Computed values

According to GLLB-SC, a 2D sheet of HgPbSe2 (ε_biax = +1.5% in plane) has a conduction-band effective mass of 0.05 m0.

At the DFT-PBE level, tetragonal SnK2Br6 (-2.4% equibiaxial strain in (001)) shows a lattice parameter a of 7.369 angstrom, a lattice parameter c of 11.46 angstrom, a ρ_calc of 3.608 g/cm^3, a mean nearest-neighbor separation of 2.843 angstrom, a distance from tin to the closest atom in its first coordination shell of 2.640 angstrom and a largest Sn–ligand distance in the first coordination shell of 2.677 angstrom. As measured, unstrained SnK2Br6 (phase not stated) has a density of 3.783 g/cm³.

According to PBE+U, GdCu2Sn2 (space group P4/nmm) has a V/N of 21.0 Å³ per atom.

According to r²SCAN+rVV10, In3B5Sb8 (space group P3m1) (remark: doubtful: it includes the strain energy of another functional's geometry) has an E_f of 0.45 eV per atom.

At the GLLB-SC level, Ga2AlAs3 (space group Imm2) (-2% biaxial strain in the (001) plane) shows a conduction-band effective mass of 0.09 m0.

According to SevenNet-0+D3(BJ) (machine-learned potential), monoclinic LuGaO3 (space group C2/m) has a minimum optical phonon frequency ω_min at the Γ point (imaginary modes negative) of 41.40 cm^-1.

At the DFT-PBE level, SiSe2 (space group P6222) shows an E_f of -0.20 eV per atom. When SiSe2 (Ibam) is measured, the formation enthalpy is -180 kJ/mol, or -0.61 eV/atom (298 K, thermochemical tables).

At the HSE06@PBE level, a 2D sheet of MoO3 (ε_biax = -2% in plane) shows a calculated direct band gap of 4.065 eV.

According to DFT-PBEsol, GdNi2 (space group Fd-3m) has an E_f of -0.44 eV per atom.

According to DFT-PBE, tetragonal ZnMn2Ni (space group P4/mmm) has an electronic density of states near the Fermi level (within about 0.2 eV) of 0.579 states/eV per atom, an avg. Fermi velocity v_F of 2.963 10⁵ m/s, a spin polarization near E_F of -42.23 % and a maximum local spin moment of 3.165 Bohr magnetons.

At the DFT (r2SCAN) level, tetragonal Mg4SeTe3 (space group I-42m) shows a ρ_calc of 3.665 g/cm^3, a mean nearest-neighbor separation of 2.671 angstrom, a lattice parameter a of 6.332 angstrom, a lattice parameter c of 12.63 angstrom and a mean bond length between the Mg site and its 4 nearest neighbours of 2.742 angstrom.

According to PBE+U, rhombohedral VPtBa3O6 (space group R-3c) has a V/N of 15.9 Å³ per atom.

According to DFT-PBEsol, Pb2SnTiO6 (space group P4/mmm) has a V/N of 12.8 Å³ per atom.

At the hybrid DFT (HSE06) level, orthorhombic PtNd2O4 (space group Cmmm) (lattice fixed to that of Nd2NiO4) shows a magnetic moment of 0.00 μB per atom.

According to DFT-PBEsol, cubic SnK4O4 (space group P-43m) has a minimum optical phonon frequency ω_min at the Γ point (imaginary modes negative) of 27.46 cm^-1, an average electronic part of the relative permittivity of 3.055, a n_avg (long-wavelength limit, mean over directions) of 1.748 and an optical birefringence (extraordinary minus ordinary) of 0.000.

At the rSCAN level, TiN (remark: without LO-TO splitting) shows a highest Γ-point phonon frequency of 518 cm^-1.

At the revPBE level, L11 NiCu (space group R-3m) (remark: doubtful) shows an electronic density of states near the Fermi level (within about 0.2 eV) of 0.826 states/eV per atom and a spin polarization near E_F of -29.82 %.

At the optB88-vdW level, orthorhombic TiHfO4 (space group Pmn21) (remark: doubtful) shows a conduction-band effective mass of 1.63 m0.

According to hybrid DFT (HSE06), trigonal Al3Ga3As5Sb (space group P3m1) (-2% equibiaxial strain in (0001)) has a calculated band-gap energy of 0.75 eV.

At the DFT (LDA) level, tetragonal SnScSe2I (space group I-4m2) shows a minimum optical phonon frequency ω_min at the Γ point (imaginary modes negative) of 19.00 cm^-1.

According to PBE0@PBE, wurtzite GaP (space group P63mc) has a calculated band-gap energy of 2.70 eV. Experiment gives GaP (P63mc) a band gap of 2.19 eV (nanostructure, film, 10 K, photoluminescence excitation).

At the DFT-PBEsol level, rhombohedral BiNaS2 (space group R-3m) shows an E_f of -0.77 eV per atom.

At the DFT-PBEsol level, CoPtO2 delafossite (+2% [0001] uniaxial strain) shows an average transverse strain of -0.573 %.

At the SevenNet-0 (machine-learned potential) level, orthorhombic Al2TiLa3O9 (space group Cmmm) shows a bulk modulus of 175 GPa.

According to BLYP+D3(BJ), 15R-SiC (+0.5% equibiaxial strain in (0001)) has a conduction-band effective mass of 0.37 m0. In the lab, unstrained SiC (15R, R3m) shows an electron mass of 1 m_e.

At the PBE+D3(BJ) level, ReSSe (space group P63mc) (remark: without LO-TO splitting) shows a highest Γ-point phonon frequency of 362 cm^-1.

At the HSE06@PBE level, monoclinic Al4Ga4As7Sb (space group Pm) shows a calculated direct band gap of 1.160 eV.

At the DFT (r2SCAN) level, tetragonal Ni3Pt2Fe3 (space group P4mm) shows a magnetic moment of 1.47 μB per atom.

According to rigid-ion Morse (force field), orthorhombic Li2Ge2O5 (space group Ccc2) has a V/N of 13.2 Å³ per atom.

According to PET-MAD-S 1.6 (machine-learned potential), tetragonal SbCoS3 (space group P4mm) (P = 2.5 GPa) has a V/N of 18.7 Å³ per atom.

According to SevenNet-0 (machine-learned potential), trigonal ZrHfSiO6 (space group P3m1) has a minimum optical phonon frequency ω_min at the Γ point (imaginary modes negative) of -427.1 cm^-1.

According to PW91, trigonal Sn2AgAu (space group P3m1) (remark: doubtful: it includes the strain energy of another functional's geometry) has an E_f of -0.10 eV per atom.